First-principles data

According to r²SCAN+D3(BJ), Na₄SSe (space group P4/mmm) (remark: without LO-TO splitting) has a highest optical phonon frequency at Γ of 252 1/cm.

At the PBE level, CsCl-type AlRu shows a cell volume per atom of 13.5 Å^3/atom. Measurements on it find a volume of 13.39 Å³/atom (diffraction).

According to HSE06@PBE, SnGeSi2O8 (space group P2/m) (+1.5% biaxial strain in the (001) plane) has a calculated energy band gap of 4.18 eV.

At the SCAN level, OI-HfO₂ (remark: doubtful: it includes the strain energy of another functional's geometry) shows a ΔEf of -3.91 eV per atom. Measurements on HfO2 (phase not stated) find a formation enthalpy of -1113 kJ/mol (298 K).

At the optB88-vdW level, VTaC₂ (space group P4/mmm) shows a cell volume per atom of 10.3 Å^3/atom.

According to r²SCAN, TiTaNbC₃ (space group I4mm) (-0.5% uniaxial deformation along [110]) has a cell volume per atom of 10.9 Å^3/atom.

According to PBEsol, Mo4AlSe8 (space group F-43m) has a largest on-site spin moment of 0.167 Bohr magnetons.

At the PBE level, BeF₂ (space group Fm-3m) shows a calculated Eg (direct) of 7.689 eV.

According to rigid-ion Morse (force field), GeTiO4 (space group Cmmm) has a polycrystalline shear modulus in the Voigt-Reuss-Hill approximation of 146.4 GPa, a Young's modulus (Voigt–Reuss–Hill average) of 368.2 GPa, a ν_VRH of 0.257, a longitudinal sound velocity vl (polycrystalline) of 9.331 km s⁻¹, an aggregate shear-wave velocity VS of 5.335 km s⁻¹ and a Debye temperature (elastic) of 821.2 K.

According to PET-OMAD-S (machine-learned potential), SrTaP₂Br (space group Ima2) has a cell volume per atom of 24.1 Å^3/atom.

At the PBE level, Mg2Cd2Se3Te (space group P3m1) shows a calculated Eg (direct) of 1.008 eV.

At the revTPSS level, TlAsGe₂N₄ (space group I-4) (remark: doubtful: the average over energy may be far from the value at the Fermi level itself, and can even change the other way) shows an average DOS within approximately ±0.2 eV of the Fermi level of 0.666 states/eV per atom.

According to PBEsol, GaAl₃N₄ (space group P3m1) (ε_biax = -1.5% in the (0001) plane, all other strains zero) (remark: without LO-TO splitting) has a highest optical phonon frequency at Γ of 832 1/cm.

At the r²SCAN level, calcite-type FeBO₃ (+0.8% uniaxial deformation along [0001]) (remark: not the ground state) shows a largest on-site spin moment of 4.212 Bohr magnetons, a strain energy of 0.275 meV/atom and a uniaxial tensile stress (negative in compression) of 1.544 GPa. In experiments on unstrained FeBO3 (R-3c), the ordered moment is 4.7 μB (for Fe, 77 K).

At the HSE06@PBE level, 2H-AgGaO₂ shows a calculated energy band gap of 1.93 eV. When AgGaO2 (β, cristobalite type) is measured, the band gap is 2.18 eV.

At the PBE+D3 level, double perovskite Cs₂CuInBr₆ shows a lowest zone-center optical phonon frequency (negative if imaginary) of -59.83 1/cm.

At the LDA level, AuYO₂ (space group P4mm) shows a mean Fermi velocity ⟨vF⟩ of 2.357 10⁵ m/s.

At the PW91 level, fcc Ti shows an average DOS within approximately ±0.2 eV of the Fermi level of 1.725 states/eV per atom and a mean Fermi velocity ⟨vF⟩ of 3.403 10⁵ m/s.

At the PBEsol level, Lu₂InGaO₆ (space group R3) shows a polycrystalline shear modulus in the Voigt-Reuss-Hill approximation of 68.57 GPa, a Young's modulus (Voigt–Reuss–Hill average) of 181.4 GPa, an elastic stiffness coefficient c11 of 292.6 GPa, an elastic stiffness coefficient c12 of 145.5 GPa and an elastic stiffness coefficient c13 of 115.7 GPa.

According to PBEsol, LiNbO3-type LiTaO₃ has a cell volume per atom of 10.5 Å^3/atom. When it is measured, the volume is 10.56 Å³/atom (diffraction).

According to PBEsol, Cu3SbSe4 (space group I-42m) (+2% biaxial strain in the (001) plane) has a lattice parameter along the a axis of 5.745 Å, a c of 10.89 Å, a mass per unit volume of 5.808 g/cm³, a mean nearest-neighbour (NN) spacing of 2.418 Å, a min. Se–1NN distance of 2.387 Å and a d_max from Se to its first coordination shell of 2.637 Å. As measured, unstrained Cu3SbSe4 (I-42m) has a density of 6 g/cm³ (298 K, pycnometric). As measured, unstrained Cu3SbSe4 (tetragonal, I-42m) has a = 5.654, c = 11.256 Å.

At the EAM (force field) level, Co₂Ni₃Cu₂ (space group Cm) (+1.6% strain along the [001] axis, no transverse cell relaxation) shows a strain energy of 1.922 meV/atom and a uniaxial tensile stress (negative in compression) of 3.292 GPa.

According to r²SCAN, CdCu₂ (space group I4/mmm) (using the ScCu₂ cell parameters) has an average DOS within approximately ±0.2 eV of the Fermi level of 0.291 states/eV per atom and a mean Fermi velocity ⟨vF⟩ of 12.73 10⁵ m/s.

According to GFN1-xTB (tight binding), GaAl3As3Sb (space group Pmm2) (remark: without LO-TO splitting) has a highest optical phonon frequency at Γ of 374 1/cm.